Computed values

[r2SCAN+U] tetragonal CoCuF₄ (space group I4/mcm, #140): local magnetic moment on Cu = -0.76 μ_B, local magnetic moment on Co = 2.71 μ_B
[r²SCAN] cubic Hf₆NZn₆ (space group Fd-3m, #227): local magnetic moment on Hf = 0.07 μ_B
[r2SCAN+U] tetragonal CrMg₃₀O₃₂V (space group P4/mmm, #123): local magnetic moment on Cr = 3.11 μ_B, local magnetic moment on V = -2.23 μ_B
[r²SCAN] rhombohedral Ag₄EuSb₂ (space group R-3m, #166): local magnetic moment on Eu = 6.86 μ_B
[r2SCAN+U] triclinic CCoKO₇P (space group P-1, #2): local magnetic moment on Co = 1.13 μ_B
[r²SCAN] trigonal Cs₃CuF₉Na₂ (space group P-3m1, #164): local magnetic moment on Cu = 1.11 μ_B
[r²SCAN] tetragonal CoNi₁₂V₃ (space group P4/mmm, #123): local magnetic moment on Co = 2.09 μ_B
[r²SCAN] cubic Ni₄PdV (space group F-43m, #216): local magnetic moment on V = -0.56 μ_B, local magnetic moment on Ni = 0.39 μ_B, local magnetic moment on Pd = 0.04 μ_B
[r²SCAN] Mn2VAl (space group P4/mmm): local magnetic moment on Mn = 3.28 μ_B, local magnetic moment on V = -2.10 μ_B, local magnetic moment on Al = -0.08 μ_B [measured: Mn2VAl (Fm-3m): ordered moment 0.9 μB (for V, by neutron diffraction); Mn2VAl (L21, Fm-3m): ordered moment 1.5 μB (for Mn, 298 K, neutron powder diffraction)]
[r²SCAN] EuPuN2 (space group R-3m): local magnetic moment on Eu = 6.53 μ_B, local magnetic moment on Pu = 3.89 μ_B, local magnetic moment on N = -0.24 μ_B
[r²SCAN] La3Zn2 (space group I4/mmm): local magnetic moment on Zn = -0.05 μ_B
[r²SCAN] rhombohedral CeP₂Pu (space group R-3m, #166): local magnetic moment on Ce = 0.77 μ_B, local magnetic moment on Pu = 4.69 μ_B, local magnetic moment on P = -0.11 μ_B
[r2SCAN+U] trigonal Mn₂O₆Y (space group P-31m, #162): local magnetic moment on Mn = 2.52 μ_B, local magnetic moment on O = -0.13 μ_B
[r2SCAN+U] trigonal CaO₆PuSc (space group P-31c, #163): local magnetic moment on Pu = 1.24 μ_B, local magnetic moment on O = -0.08 μ_B
[r²SCAN] tetragonal Al₅CoNi₄ (space group P4/mmm, #123): local magnetic moment on Co = 0.72 μ_B
[r2SCAN+U+rVV10] VO(SO4)·5H2O (space group Pmn21): local magnetic moment on V = 0.73 μ_B